Simulation summary

AlCuCo in I4mm, tetragonal
functional: PET-OMat-S (machine-learned potential)
remark: without LO-TO splitting
highest phonon wavenumber at q = 0 (without LO–TO splitting): 312 1/cm

face-centered tetragonal indium(001) surface, 10.8 Å film
functional: PBE+D3(BJ)
remark: doubtful
N(E) within ~0.2 eV of EF: 0.613 states/eV per atom

ferroelectric sodium nitrite(010) surface, 13.7 Å film
functional: PBE
valence band maximum below the vacuum level: 6.28 eV

SnSiO4(110) surface in C222_1, orthorhombic, 15.3 Å film
functional: HSE06
calculated Eg: 4.27 eV

Si2CGe(11-20) surface in R3m, rhombohedral, 5.2 Å film
functional: r²SCAN
E_vac − EF: 4.97 eV

In2GaP3 in P3m1, (11-20) surface, 8.1 Å film
functional: PBEsol
specific surface energy: 0.68 J m-2

Li8In4AlGaAs2 in C2/m
functional: MACE-MPA-0 (machine-learned potential)
average volume per atom: 17.9 Å3/atom

A15 GaNb3, substitutional In on the Ga site (InGa), 1 in 8
functional: PBEsol
substitution energy: 0.83 eV

NiPdGe2(110) surface in Pmm2, orthorhombic, 7.3 Å film
functional: LDA
remark: doubtful: it includes the strain energy of another functional's geometry
specific surface energy: 1.01 J m-2

Ni2Co3Si10 in P-1, triclinic, substitutional Cu on the Ni site (CuNi), 1 in 4
functional: PET-OMat-S (machine-learned potential)
substitution energy: 1.43 eV

mercuric sulfide in P3_221, trigonal, substitutional Sb on the S site (SbS), 1 in 12
functional: PBE
substitution energy: 1.22 eV

HfTiSi4 in P21/m, neutral Hf-on-Ti antisite, 24-atom cell
functional: PBEsol
N(E) within ~0.4 eV of EF: 0.256 states/eV per atom

GeSi7 in P1, B substituting for Si (site 3 of 7), 1 in 28
functional: PBEsol
substitution energy: 0.62 eV

sodium tetrasulfide(110) surface in I-42d, tetragonal, 6.9 Å film
functional: PBE
specific surface energy: 0.23 J m-2

rock-salt lead(II) selenide in Fm-3m, cubic, neutral Se antisite on the Pb site (SePb), 32-atom cell
functional: HSE06
calculated HOMO-LUMO gap: 0.000 eV

Cs2FI(100) surface in P4/mbm, tetragonal, 8.7 Å film
functional: HSE06
calculated Eg (direct): 3.256 eV

sphalerite zinc(II) selenide(110) surface, 15.9 Å film
functional: PBEsol
electron affinity: 4.06 eV
measured: electron affinity 4.12 eV ((110) face, photoemission ionisation energy minus band gap)

rutile magnesium fluoride, neutral H interstitial (H_i), 24-atom cell
functional: PBEsol
total spin magnetic moment of the cell: 1 Bohr magnetons
max. atomic spin moment ms: 0.583 Bohr magnetons

NbZr3C4(11-20) surface in R-3m, rhombohedral, 4.9 Å film
functional: r²SCAN
E_vac − EF: 3.55 eV

lutetium monosulfide(10-10) surface in P6_3/mmc, hexagonal, 18.8 Å film
functional: r²SCAN
calculated Eg: 0.00 eV

Hf3Si3N8 in R3, rhombohedral
functional: r²SCAN
remark: doubtful: it includes the strain energy of another functional's geometry
formation energy: -1.32 eV per atom

ZnNiSe2 in R-3m, rhombohedral
functional: PBE
remark: without LO-TO splitting
highest phonon wavenumber at q = 0 (without LO–TO splitting): 195 1/cm

BiSbSeTe2 in C2/m
functional: MACE-MPA-0+D3(BJ) (machine-learned potential)
average volume per atom: 31.1 Å3/atom

AgW3(010) surface in Cmmm, orthorhombic, 8.8 Å film
functional: PBEsol
E_vac − EF: 4.84 eV

Al4GaPAs4 in R3m, rhombohedral
functional: PBEsol+D3(BJ)-ATM
formation energy: -0.38 eV per atom

Bi2AlIn(11-20) surface in R-3m, rhombohedral, 4.3 Å film
functional: PET-OMat-S (machine-learned potential)
specific surface energy: 0.26 J m-2

InGaAl2Se6 in P1
functional: HSE06
calculated widest gap in the density of states around EF: 1.800 eV
calculated HOMO-LUMO gap: 1.800 eV

Al3Cu2(10-11) surface in R-3m, rhombohedral, 9.8 Å film
functional: PBE
E_vac − EF: 4.23 eV

Zr2SSe3 in P3m1
functional: LDA
calculated HOMO-LUMO gap: 0.167 eV

AlGa2LuO6 in R3, rhombohedral, substitutional Zn on the Al site (ZnAl), 1 in 4
functional: LDA+U
total spin magnetic moment of the cell: 0.999 Bohr magnetons
max. atomic spin moment ms: 0.077 Bohr magnetons

CoVSi(010) surface in Pnma, orthorhombic, 8.8 Å film
functional: r²SCAN
E_vac − EF: 4.77 eV

In4CuAg in I422, tetragonal, neutral vacancy on the Cu sublattice (VCu), 24-atom cell
functional: r²SCAN+D3(BJ)
N(E) within ~0.4 eV of EF: 0.387 states/eV per atom